Calculated properties

r2SCAN gives tetragonal Au1 Br4 K2 (P4/mmm) an atomic volume of 34.6 Å^3/atom.

r2SCAN+U predicts that trigonal Co2 Cu1 O3 (P3̄m1) has an atomic volume of 9.9 Å^3/atom.

Experimentally, As2Te3 (C2/m) has a volume of 28.25 Å³/atom (diffraction). r2SCAN+D4 predicts that β-As₂Te₃ has an atomic volume of 28.5 Å^3/atom.

PBE gives monoclinic B1 Li1 N4 Si2 (Pc) an atomic volume of 8.5 Å^3/atom.

r2SCAN+rVV10 gives Rb2Zn3S4 (Ibam) an atomic volume of 23.4 Å^3/atom.

r2SCAN+rVV10 gives tetragonal I1 O3 Sc1 Sr2 (P4/nmm) an atomic volume of 19.4 Å^3/atom.

r2SCAN predicts that trigonal Cs1 O6 Sb1 Te1 (P312) has an atomic volume of 18.2 Å^3/atom.

r2SCAN predicts that cubic ordered KTa₀.₇₅Nb₀.₂₅O₃ (Im3̄m) has an atomic volume of 12.7 Å^3/atom.

r2SCAN gives orthorhombic Co1 Li1 O4 V1 (Imma) an atomic volume of 9.9 Å^3/atom.

r2SCAN+rVV10 predicts that Bi2Sn2Te5 (P3m1) has an atomic volume of 33.7 Å^3/atom.

PBE gives monoclinic Be1 Cu1 Li5 O11 (Cm) an atomic volume of 9.3 Å^3/atom.

Measurements on As1 Li1 Mn1 (P4/nmm) find a volume of 18.72 Å³/atom (diffraction). r2SCAN predicts that hexagonal As1 Li1 Mn1 (P6̄2m) has an atomic volume of 15.9 Å^3/atom.

r2SCAN+rVV10 predicts that tetragonal Cl1 Gd1 O5 Te2 (P4/mmm) has an atomic volume of 14.1 Å^3/atom.

r2SCAN predicts that orthorhombic Cr1 Hf1 S2 (Cmcm) has an atomic volume of 16.8 Å^3/atom.

r2SCAN+U predicts that tetragonal O6 Pb2 Ti1 V1 (I4mm) has an atomic volume of 13.5 Å^3/atom.

r2SCAN gives HgB2O4 (C2/c) an atomic volume of 11.5 Å^3/atom.